Crystal & Symmetry & Case & expt. & Theory & Remark & Result \\
\hline
Ag$_3$CdNiSe$_4$ & No. 215 & - & - & DFT-PBEsol & - & net moment 0.11 μB per atom \\
HgZnTe$_2$ & No. 160 & (0001) in-plane biaxial strain of +2.4%, no out-of-plane cell relaxation & - & DFT-PBE & without LO-TO splitting & top optical phonon 158 cm⁻¹ \\
copper indium diselenide & No. 12 & - & CuInSe2 (I-42d): formation enthalpy = -200 kJ/mol, or -0.52 eV/atom & DFT-PBE & - & energy of formation -0.27 eV per atom \\
LaScHf$_2$O$_7$ & No. 5 & uniaxial [010] strain of +1.6% & - & DFT-PBEsol & - & volume 15.6 Å³ per atom \\
AgCuMn$_2$As$_2$ & No. 6 & uniaxial [100] strain of +0.75% & - & DFT-PBE & - & lattice constant a 7.207 Å; lattice constant b 3.618 Å; lattice constant c 7.901 Å; density 7.398 g/cm³; mean distance to the nearest neighbour 2.498 Å; shortest distance from As to its first shell of neighbours 2.413 Å \\
In2Sb2S3Se3 & R3m & at 1 GPa & - & DFT-r2SCAN & - & hole mass (harmonic mean over directions) 0.601 m_e \\
PtAuIn$_2$Ge$_2$ & No. 166 & uniaxial [11$\bar{2}$0] strain of +1.6% & - & SevenNet-l3i5 (machine-learned potential) & - & volume 22.2 Å³ per atom \\
2H-zinc(II) sulfide & - & - & volume = 19.81 Å³/atom (diffraction) & DFT-PBEsol & - & volume 19.2 Å³ per atom \\
Ga$_2$NI & No. 156 & - & - & DFT-r2SCAN & doubtful: it includes the strain energy of another functional's geometry & energy of formation 0.07 eV per atom \\
tantalum ditelluride & No. 62 & - & TaTe2 (C2/m): volume = 26.32 Å³/atom (diffraction) & r2SCAN+D3(BJ) & - & volume 26.6 Å³ per atom \\
AuAg$_9$InGe & No. 6 & - & - & vdW-DF-cx & - & energy of formation 0.00 eV per atom \\
wurtzite AlP & P63mc & -1.2% biaxial strain in the (11-20) plane & - & GFN1-xTB (tight binding) & - & volume 21.2 Å³ per atom \\
MgZn2O3 & Cm & Cm order with 39% unlike pairs & - & MACE-MPA-0+D3(BJ) (machine-learned potential) & - & volume 12.1 Å³ per atom \\
InLiO & No. 123 & - & - & DFT-PBE & - & volume 14.1 Å³ per atom \\
MgHgTe2 & Fd-3m & - & - & DFT-PBEsol & - & volume 26.9 Å³ per atom \\
Fe$_5$Ni & No. 12 & uniaxial [010] strain of +2.4% & - & DFT-PBEsol & - & net moment 2.19 μB per atom \\
Mg$_2$ZnO$_3$ & No. 12 & -1% equibiaxial strain in (010) & - & DFT-PBE & - & hole mass (harmonic mean over directions) 1.361 m_e; energy relative to the unstrained cell 2.250 meV/atom; mean in-plane stress, positive in tension -3.457 GPa \\
CaCo$_2$SnO$_6$ & No. 155 & at a pressure of 6 GPa & - & DFT-PBEsol & - & change in volume -2.844 % \\
lanarkite (Pb$_2$SO$_5$) & - & +2% equibiaxial strain in (001) & - & DFT-r2SCAN & - & energy relative to the unstrained cell 2.983 meV/atom; mean in-plane stress, positive in tension 1.711 GPa \\
Mo$_2$PtSe$_2$Te$_4$ & No. 156 & - & - & DFT-PBE & - & calculated band gap 0.00 eV \\
CoCu & No. 187 & - & - & DFT-PBEsol & - & elastic constant C12 173.0 GPa; elastic constant C13 103.2 GPa; elastic constant C33 330.3 GPa; elastic constant C44 54.51 GPa; largest spin moment on one atom 1.587 μB; Poisson's ratio (Hill average) 0.332 \\
InGaAl3As5 & R3m & - & - & PET-MAD-S 1.6 (machine-learned potential) & - & elastic constant C44 32.25 GPa; Poisson's ratio (Hill average) 0.262; Vickers hardness (empirical estimate) 5.492 GPa; longitudinal speed of sound in a polycrystal 5.044 km/s; transverse speed of sound in a polycrystal 2.863 km/s; elastic Debye temperature 328.8 K \\
BaAlBO$_3$F$_2$ & No. 190 & -1.5% equibiaxial strain in (0001) & unstrained BaAlBO3F2 (P-62c): optical gap = 7.52 eV (UV absorption edge) & optB88-vdW & - & calculated smallest direct gap 6.752 eV \\
LaLuAl2O6 & R32 & - & - & SevenNet-l3i5 (machine-learned potential) & - & lowest optical phonon at the zone centre (negative if imaginary) -120.8 cm⁻¹ \\
Pb$_2$ZrHfO$_6$ & No. 99 & - & - & SevenNet-l3i5 (machine-learned potential) & - & volume 14.9 Å³ per atom \\
fluorite-type nickel disilicide & - & +3% equibiaxial strain in (110) & - & DFT-PBE & - & density of states within about 0.2 eV of the Fermi level 0.317 states/eV per atom; mean Fermi velocity 6.358 10⁵ m/s \\
NiFe & No. 69 & - & Fe0.5Ni0.5 (alloy, Fm-3m): saturation moment per atom = 1.69 μB (experimental value quoted from Swartzendruber et al.) & DFT-PBE & - & net moment 1.60 μB per atom \\
TaNbCo$_6$ & No. 123 & -2.4% equibiaxial strain in (100) & - & DFT (LDA) & - & density of states within about 0.2 eV of the Fermi level 1.000 states/eV per atom; energy relative to the unstrained cell 18.75 meV/atom; mean in-plane stress, positive in tension -11.62 GPa \\
SrHgO$_2$ & No. 62 & - & SrHgO2 (P3221): volume = 20.14 Å³/atom (diffraction) & PET-OMat-S (machine-learned potential) & - & volume 16.5 Å³ per atom \\
Th3Tl5 & Cmcm & +1% biaxial strain in the (001) plane & - & MACE-MPA-0 (machine-learned potential) & - & energy relative to the unstrained cell 1.721 meV/atom; mean in-plane stress, positive in tension 0.927 GPa \\
NbW & Cmme & - & - & DFT-PBE & - & volume 16.9 Å³ per atom \\
Sr$_3$HfTi$_2$O$_9$ & No. 123 & at a pressure of 7.5 GPa & - & DFT-PBEsol & - & volume 12.0 Å³ per atom \\